In4SbSe3 (I4/mmm, no. 139), +0.5% biaxial strain in the (001) plane by PET-OMAD-S (machine-learned potential) -> energy relative to the unstrained cell 0.442 meV/atom, mean in-plane stress, positive in tension 0.558 GPa
LiCa4TaNb2O12 (I4/mmm, no. 139) by HSE -> calculated band gap 4.01 eV
SnPt4S10 (C2/m) by TM -> electron effective mass 0.46 m_e
Rh5Pt4 (I4/mmm, no. 139), +1.5% uniaxial strain along [110] by TM -> density of states within about 0.2 eV of the Fermi level 1.765 states/eV per atom
rhombohedral double perovskite Ba2BiTaO6, -2.4% uniaxial strain along [11-20], other dimensions held by r²SCAN (remark: doubtful: the cells may differ in a second way, such as a distortion that only some of them made, so their differences needn't come from the stated change) -> calculated smallest direct gap 2.752 eV [lab value: Ba2BiTaO6 (R-3): band gap = 3.2 eV (film, 40 nm, optical absorption)]
BaCa3Ge4O12 (Pm, no. 6), -3.6% biaxial strain in the (100) plane by LMBJ -> calculated band gap 3.46 eV
Sn2Mg2SeTe3 (P3m1, no. 156) by rev-vdW-DF2 -> formation energy -0.44 eV/atom
In2Al3N3P2 (R3m, no. 160) by GGA-PBEsol -> density of states within about 0.2 eV of the Fermi level 0.094 states/eV per atom
Hf3TiC2S2 (P-6m2, no. 187) by SCAN -> density of states within about 0.4 eV of the Fermi level 0.230 states/eV per atom
BaOsF6 (R-3m) by HSE -> magnetic moment 0.25 μB/atom
VFe2Al (Fm-3m, no. 225), +1% biaxial strain in the (001) plane by LDA (remark: without LO-TO splitting) -> highest zone-center phonon 393 cm-1
Nb2Co3Al3 (P4mm, no. 99), +0.75% uniaxial strain along [110] by GGA-PBEsol -> volume 13.5 Å³/atom
V2AgO6 (P-1, no. 2), at 2 GPa by r²SCAN -> magnetic moment 0.02 μB/atom
ZrCo5 (Cmmm, no. 65) by MACE-MPA-0 (machine-learned potential) -> shear modulus (Hill average) 81.11 GPa, Young's modulus (Hill average) 212.1 GPa, energy relative to the F-43m structure 56.89 meV/atom, Poisson's ratio (Hill average) 0.308, longitudinal speed of sound in a polycrystal 5.856 km/s, transverse speed of sound in a polycrystal 3.086 km/s
RbNa2Bi (Pmmn, no. 59) by r²SCAN -> shear modulus (Hill average) 7.00 GPa, Young's modulus (Hill average) 17.55 GPa, energy relative to the Fm-3m structure 0.92 meV/atom, Poisson's ratio (Hill average) 0.254, longitudinal speed of sound in a polycrystal 2.402 km/s
Ba4AgAu2Bi (R-3m) by HSE -> formation energy -0.68 eV/atom